First-principles data

AlB5N5P (P3m1)
functional: PET-OMAD-S+D3(BJ) (machine-learned potential)
remark: without LO-TO splitting
top zone-centre optical mode: 1232 1/cm

GeSi₅ (Imm2, #44), at a pressure of 8 GPa
functional: PBEsol
remark: without LO-TO splitting
top zone-centre optical mode: 543 1/cm

ThV₂H₂ (P6/mmm, #191)
functional: PET-OMat-S (machine-learned potential)
remark: without LO-TO splitting
top zone-centre optical mode: 1137 1/cm

InGaPAs (P3m1, #156)
functional: LDA
remark: without LO-TO splitting
top zone-centre optical mode: 349 1/cm

MnRhNiPb (F4̄3m, #216)
functional: RPBE
remark: without LO-TO splitting
top zone-centre optical mode: 173 1/cm

tantalum tetratelluride (TaTe₄) (P4/mcc, #124)
functional: PBE
remark: without LO-TO splitting
top zone-centre optical mode: 174 1/cm

Pd₃Ni₃GeSi₂ (P6̄, #174)
functional: PET-OMat-S (machine-learned potential)
remark: without LO-TO splitting
top zone-centre optical mode: 376 1/cm

Ta₂NbN₃ (P6̄, #174)
functional: PET-MAD-S 1.6 (machine-learned potential)
remark: without LO-TO splitting
top zone-centre optical mode: 689 1/cm

IrCu₃ (Pmm2, #25)
functional: MACE-MPA-0 (machine-learned potential)
remark: without LO-TO splitting
top zone-centre optical mode: 223 1/cm

YSc₂N₃ (P3̄m1, #164), uniaxial [11̄00] strain of +0.8%
functional: PBE
remark: without LO-TO splitting
top zone-centre optical mode: 598 1/cm

niobium(III) nitride (NbN) (P6₃/mmc, #194), using the HfN cell parameters
functional: PBE
remark: without LO-TO splitting
top zone-centre optical mode: 603 1/cm

copper thiogallate (CuGaS₂) (P6₃/mmc, #194)
functional: PBEsol
remark: without LO-TO splitting
top zone-centre optical mode: 460 1/cm
lab value: CuGaS2 (chalcopyrite, I-42d): highest zone-centre phonon = 372 cm⁻¹ (Raman spectroscopy)

MgH₄ZnO₄ (P2/m, #10), (100) plane strained biaxially by +2.4%, remaining dimensions unchanged
functional: PBE+D3(BJ)
remark: without LO-TO splitting
top zone-centre optical mode: 3712 1/cm

FeAsCl (Pmn2₁, #31), at a pressure of 5 GPa
functional: PBEsol
remark: without LO-TO splitting
top zone-centre optical mode: 394 1/cm

B1 indium mononitride
functional: SevenNet-l3i5 (machine-learned potential)
remark: without LO-TO splitting
top zone-centre optical mode: 263 1/cm
lab value: InN (F-43m): highest zone-centre phonon = 457 cm⁻¹ (film, Raman scattering)

ZrCoBi (F4̄3m, #216), +1.5% strain along [110], no Poisson relaxation
functional: LDA
remark: without LO-TO splitting
top zone-centre optical mode: 227 1/cm